Task: estimate the r²SCAN+rVV10 result for Rb2NaTaS4 in I-42m.
Answer: density 3.71 g/cm^3 and cohesive energy (E_coh) 4.34 eV atom⁻¹

Q: What does HSE give for MoF₃ in #65?
A: The formation enthalpy is -2.50 eV atom⁻¹.

Q: What does r²SCAN give for AcHg₂In in #225?
A: The density is 11.11 g/cm^3, the decomposition energy (negative if stable) is -14 meV/atom, the cohesive energy (E_coh) is 2.24 eV atom⁻¹ and the N(E_F) is 0.307 per eV per atom.

Task: estimate the r²SCAN result for Ta₄NiBe in #97.
Answer: volume per atom 15.1 Å³/atom

Task: estimate the r²SCAN result for SrFeN2 in I-42d.
Answer: density 5.21 g/cm^3, cohesive energy (E_coh) 4.49 eV atom⁻¹ and N(E_F) 0.34 per eV per atom

Q: What does r²SCAN give for UGeSe in #129?
A: The total magnetic moment per atom is 0.00 μB per atom.

Task: estimate the r²SCAN+rVV10 result for Cs₂LiLuCl₆ in #225.
Answer: formation enthalpy -2.52 eV atom⁻¹

Q: What does r²SCAN give for LiPbBiCl₆ in #174?
A: The high-frequency dielectric constant ε_∞ (r2SCAN) is 5.30.

Task: estimate the r²SCAN result for CeRhAs in I41md.
Answer: largest atomic magnetic moment 0.80 μB, spontaneous magnetization 0.01 T, abs((N_↑ − N_↓)/(N_↑ + N_↓)) at E_F 39 % and min(E_non-FM) − E_FM -15 meV per magnetic atom

Q: What does rev-vdW-DF2 give for TlHg₂AuO₄ in #2?
A: The density is 10.44 g/cm^3.

Task: estimate the r²SCAN+rVV10 result for ordered K₀.₅Li₀.₅I in #122.
Answer: formation enthalpy -1.48 eV atom⁻¹

Task: estimate the r²SCAN result for LiNbO₃ in #42.
Answer: volume per atom 16.9 Å³/atom
As measured, LiNbO3 (R3c) has a volume of 10.62 Å³/atom (293 K, diffraction).

Q: What does r²SCAN give for Yb3Mg3Ga2Ge in P-62m?
A: The total magnetic moment per atom is 0.00 μB per atom.

Q: What does HSE give for Ba₂RuH₆ in #225?
A: The calculated E_g^dir is 3.43 eV.

Q: What does GGA-PBE give for RbNaTeO₃ in #173?
A: The total magnetic moment per atom is 0.00 μB per atom.

Task: estimate the HSE06, on r²SCAN's cells result for ordered LiGa₀.₅Al₀.₅Te₂ in #82.
Answer: pressure coefficient of the HSE06 band gap -38.8 meV per GPa